{"formula": "BaIn6Sn", "sg": "P4/mmm", "xc": "r²SCAN", "bare plasma frequency ωpl [eV]": 4.84, "vF,rms [×10⁵ m/s]": 8.35, "λ × ρ0 [×10⁻¹⁶ Ω m²]": 19.3, "minimum plasma frequency [eV]": 2.34, "largest principal plasma frequency [eV]": 5.69, "ρ0λ along the best axis [×10⁻¹⁶ Ω m²]": 14.6}
{"formula": "Y2NS", "sg": "P63/mmc", "xc": "r²SCAN", "formation energy per atom [eV/atom]": -2.08}
{"formula": "MnFeSi", "sg": "Pnma", "xc": "r²SCAN", "dNN(Fe–Si) [Å]": 2.30, "dNN(Mn–Si) [Å]": 2.48}
{"formula": "SrZnBi2", "sg": "I4/mmm", "xc": "r2SCAN+rVV10", "imaginary part of the interband dielectric function at 0.5 eV": 23, "imaginary part of the interband dielectric function at 0.75 eV": 13, "imaginary part of the interband dielectric function at 1 eV": 5.2, "imaginary part of the interband dielectric function at 1.25 eV": 3.2, "imaginary part of the interband dielectric function at 1.5 eV": 4.3, "imaginary part of the interband dielectric function at 2 eV": 9.1}
{"formula": "Zr2TiAu", "sg": "P42/mmc", "xc": "r²SCAN", "bare plasma frequency ωpl [eV]": 2.44, "vF,rms [×10⁵ m/s]": 2.36, "λ × ρ0 [×10⁻¹⁶ Ω m²]": 22.0, "minimum plasma frequency [eV]": 2.24, "largest principal plasma frequency [eV]": 2.53, "ρ0λ along the best axis [×10⁻¹⁶ Ω m²]": 21.5}
{"formula": "Ba2TiGe2O8", "sg": "P4bm", "xc": "r²SCAN", "4p-projected electron count per Ge site in the occupied bands": 1.0, "occupied Ge 4p band centre relative to the VBM [eV]": -3.60, "2p-projected electron count per O site in the occupied bands": 5.1, "occupied O 2p band centre relative to the VBM [eV]": -1.77}
{"formula": "Gd2CuO4", "sg": "Cmce", "experiment": "Gd2CuO4 (I4/mmm): electronic permittivity = 5.9 (single crystal, in the basal plane, 300 K, infrared reflectance)", "xc": "r2SCAN shifted to the HSE06 gap", "RI (long-wavelength limit)": 2.25, "optical dielectric constant": 5.08, "index of refraction n for 589 nm light": 2.41, "birefringence in the long-wavelength limit": 0.409, "double refraction for 589 nm light": 0.587, "Abbe number (νd)": 8.1}
{"formula": "HfMnIn5", "sg": "P4/mmm", "xc": "r²SCAN", "largest spin magnetic moment in an atom-centered sphere [μ_B]": 3.51}
{"formula": "CuPtTe4", "sg": "P2/m", "xc": "r2SCAN+rVV10", "bare intraband plasma frequency ħω_p [eV]": 3.88, "minimum principal-axis bare plasma energy ħω_p,min [eV]": 2.68, "lowest plasmon energy [eV]": 17.75, "−Re(ε)/Im(ε) at a wavelength of 633 nm": 0.09, "solar energy absorption of an opaque layer [%]": 43, "light transmittance τv of a 10 nm layer [%]": 27}
{"formula": "Tl2BaBe2F8", "sg": "R-3m", "xc": "r2SCAN+rVV10", "electron density-of-states effective mass [m₀]": 3.9, "effective density of states at the conduction band edge at 300 K [cm⁻³]": 1.9e+20, "energy offset of the second conduction band from the first [eV]": 0.61, "mh [m₀]": 4.2, "valence band DOS mass [m₀]": 17, "Nv at 300 K [cm⁻³]": 1.8e+21}
{"formula": "Sc3IrAu2", "sg": "P4/mmm", "xc": "r²SCAN", "reflectance (λ = 450 nm) [%]": 28, "reflectance (λ = 550 nm) [%]": 35, "reflectance (λ = 633 nm) [%]": 52, "reflectance (λ = 650 nm) [%]": 55}
{"formula": "BiCoIrO6", "sg": "P42nm", "xc": "r2SCAN+U", "electron effective mass in the ab plane [m₀]": 0.38, "c-axis electron effective mass [m₀]": 0.18}
{"formula": "AgZnAl", "sg": "P3m1", "xc": "r²SCAN", "cell volume per atom [Å³/atom]": 15.8}
{"formula": "HfZr3Pd4", "sg": "Pm", "xc": "r²SCAN", "Hf-5d N(EF) per eV per Hf atom": 0.94, "Zr-4d N(EF) per eV per Zr atom": 1.10, "Pd-4d N(EF) per eV per Pd atom": 0.15}
{"formula": "C17H15BrO", "sg": "P21", "xc": "r2SCAN+rVV10", "formation energy per atom [eV/atom]": -0.06}
{"formula": "BaCa5", "sg": "P4/mmm", "xc": "r²SCAN", "cell volume per atom [Å³/atom]": 46.6}
{"formula": "LaCu5Al7", "sg": "Imm2", "xc": "r²SCAN", "elastic constant C11 [GPa]": 202, "elastic constant C12 [GPa]": 66.9, "elastic constant C13 [GPa]": 55.2, "elastic constant C22 [GPa]": 226, "elastic constant C23 [GPa]": 47.6, "elastic constant C33 [GPa]": 245}
{"formula": "VCo15Ni4", "sg": "P4/mmm", "xc": "r²SCAN", "cell volume per atom [Å³/atom]": 10.8}
{"formula": "KZr(HPO4)(PO4)", "sg": "P2/c", "xc": "r²SCAN", "dNN(H–O) [Å]": 1.04, "dNN(P–O) [Å]": 1.52, "dNN(Zr–O) [Å]": 2.03, "dNN(K–O) [Å]": 2.78}
{"formula": "LaRhAs", "sg": "P-6m2", "xc": "r²SCAN", "principal component of the electric field gradient at the lanthanum site [×10²¹ V/m²]": -5.35, "quadrupole asymmetry parameter for lanthanum": 0.00, "La NQCC (absolute value) [MHz]": 26.6, "highest zero-field quadrupole resonance frequency of the La nuclei [MHz]": 5.71, "principal component of the electric field gradient at the rhodium site [×10²¹ V/m²]": 11.4, "quadrupole asymmetry parameter for rhodium": 0.00}
{"formula": "Ag4Al7", "sg": "P1", "xc": "r²SCAN", "elastic constant C11 [GPa]": 146, "elastic constant C12 [GPa]": 73.6, "elastic constant C13 [GPa]": 74.7, "elastic constant C22 [GPa]": 138, "elastic constant C23 [GPa]": 79.2, "elastic constant C33 [GPa]": 139}
{"formula": "monoclinic KHoW2O8", "xc": "r²SCAN", "mh* (17° from c*) [m₀]": 3.4, "hole mass 17° off the a-axis [m₀]": 4.5, "mh* (∥ b) [m₀]": 28}
{"formula": "Sr3Ni", "sg": "Cmcm", "xc": "r2SCAN+rVV10", "imaginary part of the interband dielectric function at 0.5 eV": 63, "imaginary part of the interband dielectric function at 0.75 eV": 47, "imaginary part of the interband dielectric function at 1 eV": 25, "imaginary part of the interband dielectric function at 1.25 eV": 19, "imaginary part of the interband dielectric function at 1.5 eV": 18, "imaginary part of the interband dielectric function at 2 eV": 11}
{"formula": "Ba4Mn3O7(BO3)", "sg": "Amm2", "xc": "r2SCAN+U", "elastic constant C11 [GPa]": 227, "elastic constant C12 [GPa]": 77.7, "elastic constant C13 [GPa]": 88.3, "elastic constant C22 [GPa]": 164, "elastic constant C23 [GPa]": 74.8, "elastic constant C33 [GPa]": 199}